Simulation summary

Ba3Ca (P-6m2, No. 187), (11-20) slab, d_slab = 8.4 Å
functional: DFT (r2SCAN)
remark: doubtful: a label or description may not fit the structure that was computed
work function Φ: 2.4 eV

Mo3Nb4V2 (P-3m1, No. 164), (10-10) slab, d_slab = 3.9 Å
functional: DFT (r2SCAN)
surface energy: 2.8 J m-2

CdHg2Te4Zn (R3m, No. 160), neutral mercury on the tellurium site (Hg(Te)) (next to 3 Cd and 1 Hg), supercell of 32 atoms
functional: DFT (LDA)
calculated widest DOS gap near the Fermi level EF: 0.344 eV
calculated HOMO-LUMO energy gap ΔEHL: 0.344 eV

CuGaMg3Y3Zn (P3, No. 143), neutral magnesium-site vacancy (V(Mg)), supercell of 27 atoms
functional: HISS
density of states N(E) averaged over approximately EF ± 0.4 eV: 0.562 states/eV per atom

Mn3Co, (0001) film, about 8 Å thick, with Ni for the outermost Co
functional: DFT-PBEsol
average distance from each atom to its closest neighbor: 2.302 Å
thickness t measured between outermost atomic centres: 5.925 Å
nearest-neighbour distance from a substitution site to the rest of the slab: 2.437 Å

Pd3Se4 (C2/m, No. 12)
functional: HISS
volume per atom: 20 A^3/atom

NbV3N5 (Cm)
functional: PET-MAD-S 1.6 (machine-learned potential)
modulus of rigidity (Hill average): 115.7 GPa
Hill-averaged Young's modulus: 279.5 GPa
maximum phonon frequency at Γ (simulation cell): 724.8 cm^-1
energy relative to the composition-weighted average of Nb4N5 and V4N5 in their I4/m forms: 21.22 meV/atom
Poisson's ratio from the Hill-averaged bulk and shear moduli: 0.208
isotropic aggregate VP: 7.301 km/s

MoN6Ta5 (P31m, No. 157)
functional: hybrid DFT (HSE06)
density of states N(E) averaged over approximately EF ± 0.4 eV: 0.213 states/eV per atom

As3Ga4P (Cm, No. 8), neutral arsenic on the phosphorus site (As(P)) (site 1 of 2), supercell of 32 atoms
functional: DFT (r2SCAN)
calculated widest DOS gap near the Fermi level EF: 1.235 eV
calculated HOMO-LUMO energy gap ΔEHL: 1.235 eV
experiment: As3Ga4P (alloy, F-43m): band gap = 1.72 eV (film, photoluminescence)

TlSe-type InGaSe2 (I4/mcm), (100) surface, 4.1 Å film
functional: hybrid DFT (HSE06)
E_vac − E_VBM: 5.7 eV

CuAlSeTe (Cc)
functional: DFT-PBEsol
K0: 64 GPa

IrV9 (C2/m, No. 12), (010) slab, d_slab = 4.2 Å
functional: r2SCAN+rVV10
surface energy: 3.2 J m-2

Na5BrI4 (I4/mmm)
functional: DFT-PBEsol
formation energy: -1.5 eV/atom

HfSe2Te2Zr (P3m1, No. 156), neutral tellurium on the selenium site (Te(Se)) (site 2 of 4), supercell of 48 atoms
functional: r2SCAN-L
density of states N(E) averaged over approximately EF ± 0.4 eV: 0.215 states/eV per atom

AlCa4Sn3 (I4/mcm, No. 140)
functional: r2SCAN+SOC
remark: doubtful: it includes the strain energy of another functional's geometry
formation energy: -0.7 eV/atom

BaLaNO (R3m, No. 160), (11-20) slab, d_slab = 11.3 Å
functional: hybrid DFT (HSE06)
electron affinity (EA): 1.0 eV

Ge5SiSn2 (Pm, No. 6), arsenic dopant on a tin site (As(Sn)) (next to 2 Ge and 2 Si), 25% As-doped
functional: r2SCAN+SOC
density of states N(E) averaged over approximately EF ± 0.4 eV: 0.199 states/eV per atom

Ga4NP3 (P3m1, No. 156), (11-20) slab, d_slab = 9.2 Å
functional: DFT (r2SCAN)
average distance from each atom to its closest neighbor: 2.165 Å
slab thickness between the outermost nuclei: 8.105 Å
closest atom–atom distance: 1.840 Å

CdMg2O4Zn (P3m1, No. 156), (11-20) slab, d_slab = 8.3 Å
functional: DFT (LDA)
electron affinity (EA): 4.4 eV

Cu3NiSe2Te2 (Cmm2, No. 35)
functional: hybrid DFT (HSE06)
volume per atom: 24 A^3/atom

Se10Sn3Zr2 (C2/m, No. 12)
functional: r2SCAN+D3(BJ)
hole eff. mass (directional harmonic avg.): 0.430 m_e

Mg4Pt5Ti (P4/mmm, No. 123), (110) slab, d_slab = 8.3 Å
functional: hybrid DFT (HSE06)
work function Φ: 4.2 eV

fluorite-type PtSn2 (Fm-3m), (110) surface, 11.4 Å film
functional: WC
calculated band gap: 0.0 eV

C11b Cr2Al (I4/mmm), Au substituting for Cr, 1 in 18
functional: SevenNet-0 (machine-learned potential)
substitution energy E_sub: 0.4 eV